Ag2 Hg1 S2 in C2/m, no. 12
functional: r2SCAN+rVV10
density: 7.03 g/cm³
energy above competing phases: 13 meV/atom
cohesive energy: 2.80 eV/atom
measured: Ag2 Hg1 S2 (imiterite, P21/c): density = 7.846 g/cm³ (calculated from cell, X-ray)

Mn1 Ta1 in Pm-3m, no. 221
functional: DFT (PBEsol)
density: 14.14 g/cm³
energy above competing phases: -46 meV/atom
states at Fermi level: 0.25 per eV per atom

zinc titanium nitride (ZnTiN2) in Pna2_1, no. 33, temperature: 300, carriers: electrons, doping: 19
functional: r2SCAN meta-GGA
mobility of electrons at 300 K by AMSET along the second-best axis: 83 cm²/(V s)
share of polar phonons in the pure crystal's scattering of electrons at 300 K: 91 %
rate at which polar phonons scatter electrons in the pure crystal at 300 K: 17.9 per ps
mobility with 10¹⁹ electrons per cm³ at 300 K by AMSET: 45 cm²/(V s)
conductivity with 10¹⁹ electrons per cm³ at 300 K by AMSET: 73 S/cm
peak power factor with electrons at 300 K by AMSET along the best axis: 14.3 μW/(cm K²)

Ca3PtAs2 in Pnma
functional: r2SCAN+rVV10
density: 5.41 g/cm³
energy above competing phases: 45 meV/atom
cohesive energy: 4.38 eV/atom

potassium stannate trihydrate (K2Sn(OH)6) in R-3, no. 148
functional: HSE06 hybrid DFT
calculated band gap: 5.71 eV

La1 Lu8 O32 Y7 in Cm, no. 8
functional: r2SCAN meta-GGA
energy of formation: -3.19 eV/atom

Ag2 Hf1 O3 in C2/m, no. 12
functional: r2SCAN meta-GGA
density: 8.16 g/cm³
cohesive energy: 5.37 eV/atom

NASICON-type sodium zirconium phosphate
functional: r2SCAN meta-GGA
net moment: 0.00 μB/atom

Sr3AlHO4 in I4/mcm
functional: r2SCAN meta-GGA
volume: 14.1 Å³/atom

antifluorite magnesium silicide
functional: r2SCAN meta-GGA
bulk modulus: 58 GPa
measured: bulk modulus = 55 GPa (Voigt average from measured stiffnesses)

orthorhombic Ti3Sn
functional: r2SCAN meta-GGA
net moment: 0.00 μB/atom

C4 Nb1 Ta4 in I4/m, no. 87, dilute-limit Rh incorporation
functional: r2SCAN meta-GGA
heat of solution of Rh: 0.80 eV
heat of solution of Rh at saturation: 1.44 eV
change of volume by one atom of Rh: -0.6 Å³

Ir1 Si1 Y1 in Pnma, no. 62, (101) surface
functional: r2SCAN meta-GGA
work function: 2.88 eV

La5Si3 in C2/m
functional: r2SCAN meta-GGA
volume: 29.6 Å³/atom
measured: La5Si3 (I4/mcm): volume = 28.05 Å³/atom (diffraction)

Ba6 Nb4 O18 Sn1 in R-3m, no. 166
functional: HSE06 hybrid DFT
calculated least direct gap: 4.88 eV
calculated band gap with spin-orbit coupling: 4.87 eV
density: 6.44 g/cm³
energy above competing phases: -5 meV/atom

Be8PbGe7As4P12 in P1
functional: r2SCANh
calculated band gap: 1.23 eV

Ag2 Hg1 I2 S1 in Cmc2_1, no. 36, (010) surface
functional: r2SCAN+rVV10
remark: perhaps lowered by a distortion
surface energy: 0.26 J/m2

Si1 Te4 Zn2 in I-42m, no. 121
functional: r2SCAN+rVV10
density: 5.33 g/cm³
energy above competing phases: 13 meV/atom
cohesive energy: 2.93 eV/atom

Ge1 Ho1 Si1 in Cmcm, no. 63, (041) surface
functional: r2SCAN meta-GGA
work function: 4.32 eV

Ge1 Se2 Sr1 in Pmc2_1, no. 26
functional: HSE06 hybrid DFT
energy of formation: -1.22 eV/atom

Bi2 In1 Sr1 in P4/nmm, no. 129, (102) surface
functional: r2SCAN+rVV10
surface energy: 0.42 J/m2

Fe2B in I4/mcm
functional: DFT (PBEsol)
volume: 8.6 Å³/atom
measured: volume = 9.24 Å³/atom (diffraction)

S1 Se2 Zr2 in P2_1/m, no. 11
functional: r2SCAN+D4
calculated band gap: 0.00 eV

Mn2 Zr1 in P6_3/mmc, no. 194, double counting: fixed, kelvin: 600
functional: r2SCAN+DMFT at 600 K with a fixed double counting, paramagnetic
paramagnet's gap by DMFT: 0.0 eV
paramagnet's largest lasting local moment along one axis by DMFT: 1.38 μB
largest instantaneous local moment along one axis by DMFT: 2.52 μB